Calculated properties

compound & space group & system & method & atomic volume [Å³ per atom] & experimental value \\
\hline
hexagonal lanthanum monoantimonide & No. 194 & ISPIN = 1 & r²SCAN & 35.3 & LaSb (Fm-3m): volume 34.17 Å³/atom (diffraction) \\
rhombohedral FeO$_{3}$Sb & No. 160 & - & r²SCAN+U & 13.2 & - \\
orthorhombic Mg$_{5}$Mn$_{2}$O$_{8}$ & No. 71 & - & r²SCAN & 10.0 & - \\
monoclinic BrCl$_{2}$Ni & No. 10 & - & r²SCAN+rVV10 & 24.0 & - \\
CaTiNi2Sb2 & P-4m2 & - & GGA-PBE & 19.5 & - \\
monoclinic CdF$_{4}$Pd & No. 14 & - & r²SCAN & 13.2 & - \\
tetragonal ClCs$_{4}$I$_{3}$ & No. 123 & - & r²SCAN+rVV10 & 43.5 & - \\
monoclinic FeLi$_{2}$O$_{8}$S$_{2}$ & No. 5 & - & r²SCAN & 11.0 & - \\
La3CuSnS7 & P63 & - & r²SCAN & 23.7 & - \\
orthorhombic B$_{2}$CaNi$_{2}$O$_{6}$ & No. 58 & - & r²SCAN+U & 9.9 & - \\
ThSbTe & P4/nmm & - & r²SCAN & 30.3 & - \\
monoclinic As$_{2}$SSe$_{2}$ & No. 11 & - & r²SCAN+rVV10 & 23.5 & - \\
AgCdGaSe3 & C2221 & - & r²SCAN & 26.1 & - \\
cubic CoTa$_{3}$ & No. 225 & - & GGA-PBE & 16.2 & - \\
FeCl2·2H2O & C2/m & - & r²SCAN+rVV10 & 11.9 & volume 12.57 Å³/atom (diffraction) \\
orthorhombic BrIRa & No. 62 & - & r²SCAN+rVV10 & 39.4 & - \\
BiGaO3 & P4mm & no spin & r²SCAN & 12.8 & - \\
Cd2SiTe4 & I-42m & - & HSEsol & 33.5 & - \\
monoclinic AuF$_{8}$MnRb$_{2}$ & No. 12 & - & r²SCAN+U+rVV10 & 16.4 & - \\
orthorhombic F$_{5}$NiTl$_{3}$ & No. 25 & - & r²SCAN+U & 17.3 & - \\
orthorhombic O$_{5}$SSi & No. 24 & - & r²SCAN & 16.9 & - \\
monoclinic Cl$_{2}$NbSTe & No. 8 & - & r²SCAN & 26.1 & - \\
GdPt2Sn & P63/mmc & - & r²SCAN+rVV10 & 20.2 & volume 20.15 Å³/atom (diffraction) \\
monoclinic La$_{3}$NiO$_{6}$ & No. 10 & - & r²SCAN+U & 14.9 & - \\